Simulation summary

When nevskite (BiSe) is calculated with HSE06 with spin-orbit coupling, the theoretical band gap is 0.00 eV. When tetragonal TlAg2GaSe4 in I-4, tetragonal is calculated with HSE06+D3, the theoretical band gap is 0.75 eV. When AgGaO2 in Pna21 is calculated with r2SCAN, the theoretical band gap is 0.72 eV. As measured, AgGaO2 (Pna21) has a band gap of 2.1 eV (β). When tetragonal LaBi2O4Cl in P4/mmm, tetragonal is calculated with DD-r²SCANH with spin-orbit coupling, the theoretical band gap is 2.61 eV. In the lab, LaBi2O4Cl (P21/c) shows a band gap of 2.79 eV (powder, optical absorption edge). When hexagonal Na2Se2 in P6_3/mmc, hexagonal is calculated with HSE06, the theoretical band gap is 1.47 eV. We ran r2SCAN on cubic LiZnN in F-43m, cubic and found that its theoretical band gap is 1.05 eV. Experimentally, it has a band gap of 1.91 eV (at an unstated temperature). We ran HSE06 on tetragonal Cu4MnS4 in I-42m, tetragonal and found that its theoretical band gap is 0.00 eV. We ran HSE06 on orthorhombic SrICl in Pnma, orthorhombic and found that its theoretical band gap is 5.47 eV. We ran r2SCAN on tetragonal KCo2Se2 in I4/mmm, tetragonal and found that its theoretical band gap is 0.47 eV. When LuAuGe in P63mc is calculated with r2SCAN, the theoretical band gap is 0.00 eV. When pyrochlore Lu2V2O7 in Fd-3m, cubic is calculated with r²SCAN+U, the theoretical band gap is 0.55 eV. When Mg2Sn2AsP3 in C2 is calculated with r²SCAN+rVV10, the theoretical band gap is 1.57 eV.